Computed values

cubic CdTe (+0.5% biaxial strain in the (001) plane) was studied in PET-OMat-S (machine-learned potential), where its elastic strain energy equals 0.183 meV/atom and its half-trace of the in-plane stress tensor (compression negative) equals 0.168 GPa.
When PtSb2 (Pa-3) is measured, the volume is 22.28 Å³/atom (diffraction). pyrite-type PtSb2 was studied in DFT-LDA, where its mean atomic volume equals 22.4 Å3/atom.
Within GGA-PBEsol, KSe3Br (R3m) (remark: without LO-TO splitting) is found to have a highest Γ-point phonon frequency of 289 cm⁻¹.
Within r²SCAN, beta-brass (CuZn) (Pm-3m) (-1% biaxial strain in the (111) plane) is found to have an ab-plane ρ × λ of 7.012 10⁻¹⁶ Ω m² and a c-axis resistivity–mean free path product of 7.079 10⁻¹⁶ Ω m².
Hf2TiNbN4 (I-4m2) was studied in r²SCAN, where its DOS within ~0.2 eV of EF equals 0.414 states/eV per atom.
In the lab, CdSe (P63mc) shows a thermal conductivity of 0.09 W/(cm K), or 9 W/(m K) (wurtzite, 300 K), a thermal conductivity of 6.2 W/(m K) (hexagonal, point group 6mm, single crystal, in the basal plane, 293 K) and a thermal conductivity of 6.9 W/(m K) (hexagonal, single crystal, along c). Within GGA-PBEsol, hexagonal CdSe is found to have a wavenumber of the lowest-lying optical phonon at the Brillouin zone centre (negative if imaginary) of 32.74 cm⁻¹, a directionally averaged lattice thermal conductivity κL at 300 K of 7.509 W/m-K, a κ_lat ⊥ c at 300 K of 7.183 W/m-K, a κL along the c axis at 300 K of 8.162 W/m-K and an orientation-averaged phonon thermal conductivity at 300 K for isotopically pure material of 7.720 W/m-K.
Within GGA-PBEsol, TiWAl6 (P4/mmm) is found to have an a-axis lattice constant of 3.792 Å, a c-axis lattice parameter of 8.395 Å, a crystal density of 5.416 g cm⁻³ and an average nearest-neighbour interatomic distance of 2.681 Å.
ZrWN (P4/nmm) was studied in GGA-PBE, where its DOS within ~0.2 eV of EF equals 0.873 states/eV per atom.